First-principles data

crystal; symmetry; case; method; V/N [A^3/atom]; expt.
GaAl2N3; I-4m2; -; DFT-LDA; 10.7; -
zinc-blende aluminium arsenide; -; (111) plane strained biaxially by +1.6%; PET-MAD-S 1.6 (machine-learned potential); 23.5; unstrained AlAs (F-43m): volume = 22.67 Å³/atom (diffraction)
AgAl; R-3m; -; EAM (force field); 16.7; volume = 17.18 Å³/atom (diffraction)
alpha-germanium(II) telluride; R3m, No. 160; (0001) plane strained biaxially by -2%; rSCAN; 27.8; unstrained GeTe (Fm-3m): volume = 26.81 Å³/atom (diffraction)
fluorite-type silicon(IV) oxide; -; -; BKS (force field); 6.8; SiO2 (P3221): volume = 12.54 Å³/atom (diffraction)
VPd2; Immm; -; PET-OMAD-S (machine-learned potential); 13.8; volume = 14.18 Å³/atom (diffraction)
NbNaO2; P63/mmc, No. 194; -; DFT (PBEsol); 11.0; volume = 11.01 Å³/atom (diffraction)
Zn2CaP2; P-3m1, No. 164; ε_[0001] = -3%, uniaxial; DFT (PBEsol); 18.2; unstrained Zn2CaP2 (P-3m1): volume = 19.31 Å³/atom (diffraction)
rock-salt tantalum(IV) carbide; Fm-3m, No. 225; -; PBEsol+SOC; 11.0; volume = 11.04 Å³/atom (diffraction)
RuNbN2; P-3m1; -; PET-MAD-S 1.6 (machine-learned potential); 10.7; -
metallic silver; Fm-3m, No. 225; -; EAM (force field); 17.1; volume = 17.05 Å³/atom (293 K, diffraction)
Co2RuNb; P4/mmm, No. 123; -; SevenNet-l3i5 (machine-learned potential); 13.2; -
Ca3BN3; P4/mmm, No. 123; (001) plane strained biaxially by -2.4%; DFT (PBEsol); 13.8; unstrained Ca3BN3 (P4/mmm): volume = 14.78 Å³/atom (diffraction)
half-Heusler PtHfGe; -; ε_[001] = +2.4%, uniaxial; PET-MAD-S 1.6+D3(BJ) (machine-learned potential); 19.0; -
In2PdLi; Fm-3m, No. 225; -; PET-OMAD-S (machine-learned potential); 17.3; -
TiAgCuAl; P4mm; -; r2SCAN meta-GGA; 15.0; -
NbIr3; Pm-3m; -; r2SCAN meta-GGA; 14.8; volume = 14.72 Å³/atom (diffraction)
α-tungsten monocarbide; -; (10-10) plane strained biaxially by +1.5%; CHGNet 0.3.0 (machine-learned potential); 10.8; unstrained WC (P-6m2): volume = 10.38 Å³/atom (diffraction)
ordered Mg0.75Zn0.25O; P4/mmm, No. 123; (001) plane strained biaxially by -0.8%; PW91; 9.8; -
kotulskite (palladium monotelluride); -; (0001) plane strained biaxially by +0.75%; MACE-MPA-0 (machine-learned potential); 22.5; unstrained PdTe (P63/mmc): volume = 21.17 Å³/atom (diffraction)
BN; F-43m; +0.5% biaxial strain in the (001) plane; PBEsol+D3(BJ); 5.9; unstrained BN (F-43m): volume = 5.91 Å³/atom (diffraction)
Föppl-structure dilithium peroxide; -; -; DFT (PBEsol); 8.0; volume = 8.47 Å³/atom (diffraction)
AuLi2Ge; F-43m, No. 216; -; r2SCAN meta-GGA; 14.7; volume = 14.68 Å³/atom (diffraction)
L12 TiPd3; Pm-3m; -1.6% uniaxial strain along [001]; DFT-LDA; 14.1; unstrained TiPd3 (Pm-3m): volume = 13.94 Å³/atom (diffraction)